First-principles data

With HSE06@PBE, we obtain for the (1 0 0) theta-Al<sub>2</sub>O<sub>3</sub> surface (5.8 Å thick film) a calculated band-gap energy of 6.0 eV. Measurements on bulk Al2O3 (θ, C2/m) find a band gap of 7.4 eV.
With PBE, we obtain for the (100) surface of LiGaSSe in Pmn21 (5.8 Å film) a calculated band-gap energy of 1.9 eV.
With GW (G₀W₀@PBE), we obtain for orthorhombic ordered Hf<sub>0.25</sub>Ti<sub>0.75</sub>O<sub>2</sub> in Immm a calculated band-gap energy of 3.4 eV.
Calculations on the (0 0 1) B1 SeY surface (8.5 Å thick film) with optB86b-vdW yield a calculated band-gap energy of 0.0 eV. Experiment gives bulk SeY (Fm-3m) a band gap of 0 eV (a metal, no gap).
With LDA, we obtain for rhombohedral Bi<sub>2</sub>GeTe<sub>4</sub> in R3m a calculated band-gap energy of 0.3 eV. As measured, Bi2GeTe4 (R-3m) has a band gap of 0.18 eV.
Calculations on rhombohedral ordered LiTa<sub>0.5</sub>Nb<sub>0.5</sub>S<sub>3</sub> in R3 with GW (G₀W₀@PBEsol) yield a calculated band-gap energy of 1.5 eV.
Calculations on monoclinic ordered Sb<sub>2</sub>Se<sub>0.5</sub>Te<sub>2.5</sub> in C2/m with HSE06@PBE yield a calculated band-gap energy of 0.0 eV.
With HSE06, we obtain for monoclinic Cd<sub>2</sub>MgO<sub>6</sub>Zn<sub>3</sub> in C2 a calculated band-gap energy of 2.0 eV.
Calculations on the (0 0 1) rutile HfO<sub>2</sub> surface (8.0 Å thick film) with HSE06@PBE yield a calculated band-gap energy of 4.8 eV. As measured, bulk HfO2 (phase not stated) has a band gap of 5.8 eV.
With HSE06@PBE, we obtain for the (1 0 0) β-Ga<sub>2</sub>O<sub>3</sub> surface (17.9 Å thick film) a calculated band-gap energy of 4.0 eV. Measurements on bulk Ga2O3 (β, C2/m) find an optical gap of 4.7 eV (single crystal, (100) face, UV transmission).
With HSE06@PBE, we obtain for a sheet of rhombohedral Bi<sub>2</sub>SSe<sub>2</sub> in R-3m (2 layers thick) a calculated band-gap energy of 0.9 eV.
With PBEsol, we obtain for a (110) film of AgSc (about 10 Å thick, with lanthanum in place of the outermost scandium) a calculated band-gap energy of 0.0 eV.
Calculations on the (0 1 0) monoclinic CHfNZr surface in P2<sub>1</sub>/m (9.7 Å thick film) with PBE yield a calculated band-gap energy of 0.0 eV.
With HSE06@PBE, we obtain for rhombohedral O<sub>3</sub>SSn<sub>2</sub> in R-3m a calculated band-gap energy of 3.0 eV.
Calculations on the (1 1 0) zinc-blende GaP surface (13.5 Å thick film) with PBE0@PBE yield a calculated band-gap energy of 2.2 eV. When bulk GaP (zinc-blende, F-43m) is measured, the band gap is 2.3 eV (indirect).
Calculations on the (11-20) rhombohedral S<sub>2</sub>SeZn<sub>3</sub> surface in R3m (7.7 Å thick film) with PBEsol yield a calculated band-gap energy of 2.4 eV.
Calculations on the (001) surface of NiWO4 in P2/c (9.8 Å film) with PBEsol (remark: not the ground state) yield a calculated band-gap energy of 0.4 eV. When bulk NiWO4 (wolframite, P2/c) is measured, the band gap is 2.97 eV.
Calculations on the (1 1 0) tetragonal CdTi<sub>2</sub> surface in I4/mmm (6.1 Å thick film) with PBE yield a calculated band-gap energy of 0.0 eV.
With PBE, we obtain for the (11-20) rhombohedral Al<sub>4</sub>Ti surface in R-3m (5.9 Å thick film) a calculated band-gap energy of 0.0 eV.
Calculations on monoclinic CdMgO<sub>3</sub>Zn in Cm with HSE06@PBE yield a calculated band-gap energy of 2.3 eV.
Calculations on orthorhombic AuIrNi<sub>2</sub> in Pmmm with LDA yield a calculated band-gap energy of 0.0 eV.
With HSE06@PBE, we obtain for the (010) surface of Al3PAsSb in Cm (8.2 Å film) a calculated band-gap energy of 1.7 eV.
With BLYP, we obtain for tetragonal LaO<sub>6</sub>RbSn<sub>2</sub> in P4/mmm a calculated band-gap energy of 1.0 eV.
Calculations on a sheet of WMoO6 in Pmn21 (2 layers) with HSE06@PBE yield a calculated band-gap energy of 2.8 eV.
Calculations on a sheet of monoclinic GeSe<sub>6</sub>Sn<sub>2</sub> in C2/m (layer number N = 1) with r2SCAN+D3(BJ) yield a calculated band-gap energy of 0.6 eV.
Calculations on monoclinic HfO<sub>4</sub>Si in P2<sub>1</sub>/c with HSE06@PBE yield a calculated band-gap energy of 5.0 eV. Measurements on HfO4Si (amorphous) find a band gap of 6.0 eV.
Calculations on tetragonal CaCdF<sub>4</sub> in P4/mmm with r2SCAN yield a calculated band-gap energy of 4.7 eV.
Calculations on the (0001) t-Te surface (4.0 Å thick film) with HSE06+D3(BJ) yield a calculated band-gap energy of 0.0 eV. Experiment gives bulk Te (trigonal, P3121) a band gap of 0.32 eV (quoted from earlier literature).
With HSE06, we obtain for Pb4SnTe5 in R-3m a calculated band-gap energy of 1.0 eV. Experimentally, Pb0.8Sn0.2Te (alloy, Fm-3m) has a band gap of 0.21 eV (300 K, p-type, near-surface region, from extrapolation of capacitance curve, electrolyte capacitance-voltage).
Calculations on the (1 1 0) tetragonal ordered LiCl<sub>0.5</sub>Br<sub>0.5</sub> surface in P4/mmm (21.4 Å thick film) with TPSS yield a calculated band-gap energy of 5.6 eV.
With HSE06, we obtain for the (0 0 1) O<sub>2</sub>Ti-II surface (4.9 Å thick film) a calculated band-gap energy of 4.0 eV. Experimentally, O2Ti (Pbcn) has a band gap of 3.18 eV (powder, nanostructure, valence-loss EELS and UV-VIS diffuse reflectance).
With LDA, we obtain for CSnZr<sub>2</sub> MAX phase a calculated band-gap energy of 0.0 eV.